Simulation summary

MgMnZn2Cl8, Cu substituting for Zn in a sheet, 1 in 6 / PBE / a: 7.324 Å / unit cell dimension b: 12.55 Å / geometric thickness (center to center of the outermost atoms): 3.060 Å / average distance from the dopant site to its 6 nearest neighbors: 2.520 Å / relative variation of the area per atom: -0.188 %
titanium selenide TiSe in No. 62 / PBEsol / a: 6.397 Å / unit cell dimension b: 3.410 Å / c: 6.174 Å; vs expt.: a = 6.462, b = 3.494, c = 6.222 Å (diffraction, on the paper's own axes)